Simulation summary

Within r2SCAN+rVV10, Sc2SnF8 [Cmcm] is found to have a V/N of 14 A^3/atom.
Cs₃HgCd₂P₃ (cesium mercury cadmium phosphide) [Pmmn] was studied in r2SCAN+rVV10, where its V/N equals 29 A^3/atom.
Within r²SCAN, LiSrSF [P4/nmm] is found to have a V/N of 18 A^3/atom.
Within r2SCAN+rVV10, Cs₂HgNiBr₆ (cesium mercury nickel bromide) [Fm3̄m] is found to have a V/N of 31 A^3/atom.
Within LAK, Na5ZnSiP [P-6m2] is found to have a V/N of 21 A^3/atom.
Cs₂CdPdCl₆ (cesium cadmium palladium chloride) [Fm3̄m] was studied in r²SCAN, where its V/N equals 28 A^3/atom.
ScNb₃O₆ (scandium niobium oxide) [P6₃22] was studied in PBE, where its V/N equals 12 A^3/atom.
Ni(NH₃)₂Br₂ [C2/m] was studied in r2SCAN+rVV10, where its V/N equals 12 A^3/atom.
rock-salt LiBr [Fm-3m] was studied in r2SCAN+U+rVV10, where its V/N equals 20 A^3/atom. As measured, it has a volume of 20.81 Å³/atom (diffraction).
NiAs-type MnSe [P63/mmc] was studied in HSE06, where its V/N equals 20 A^3/atom. Experimentally, MnSe (P63mc) has a volume of 24.70 Å³/atom (diffraction).
Within HSE06, Cs3Au3Sb2 [R-3m] is found to have a V/N of 39 A^3/atom.
Within r2SCAN+U, ScCrF₅ (scandium chromium fluoride) [C2/c] is found to have a V/N of 14 A^3/atom.
Within HSE06, β-pentalithium aluminate is found to have a V/N of 9 A^3/atom. In experiments on it, the volume is 9.35 Å³/atom (diffraction).
Within r2SCAN+rVV10, NaNiAs (sodium nickel arsenide) [P4/nmm] is found to have a V/N of 18 A^3/atom.
Sr₂CuFeN₂ (strontium copper iron nitride) [P4₂/mnm] was studied in r²SCAN, where its V/N equals 18 A^3/atom.
LuAuSe₂ (lutetium gold selenide) [Pnma] was studied in r2SCAN+rVV10, where its V/N equals 25 A^3/atom.
Within r2SCAN+rVV10, Ni5Ga2Te4 [P-3m1] is found to have a V/N of 18 A^3/atom.
the Zr-Ti compound Zr₈Ti [P6̄2m] was studied in r²SCAN, where its V/N equals 23 A^3/atom.
UNI [P4/nmm] was studied in PBE, where its V/N equals 26 A^3/atom. Experimentally, it has a volume of 24.43 Å³/atom (diffraction).
Within r²SCAN, Li2Mg2GeO5 [P21] is found to have a V/N of 11 A^3/atom.
LiCoP₃O₉ [P2₁] was studied in r2SCAN+U, where its V/N equals 11 A^3/atom.
Within PBEsol, Sc4Ta3N5 [P-3m1] is found to have a V/N of 12 A^3/atom.
S₂O₇I₆Cl₄ [P1] was studied in r2SCAN+D4, where its V/N equals 28 A^3/atom.
Y2Mn6O9 [P-31m] was studied in r2SCAN+U, where its V/N equals 12 A^3/atom.
Within r2SCAN+rVV10, TaO2F [Pmma] is found to have a V/N of 15 A^3/atom.
Within r²SCAN, SrGeV₂O₈ [C2/m] is found to have a V/N of 14 A^3/atom.
Within r²SCAN, Ba₂Cu₂ThSe₅ (barium copper thorium selenide) [C2/m] is found to have a V/N of 27 A^3/atom.
Within r²SCAN, LiSr₃TaO₆ (lithium strontium tantalum oxide) [R3̄c] is found to have a V/N of 14 A^3/atom.
the Ti-Ir-Sn compound TiIrSn [F4̄3m] was studied in r²SCAN, where its V/N equals 20 A^3/atom.
Within r2SCAN+U, NaWF6 [Immm] is found to have a V/N of 18 A^3/atom.
NaSrSb [P63/mmc] was studied in r²SCAN, where its V/N equals 31 A^3/atom.
Within r²SCAN, CuAl2Cr3Se8 [R3m] is found to have a V/N of 21 A^3/atom.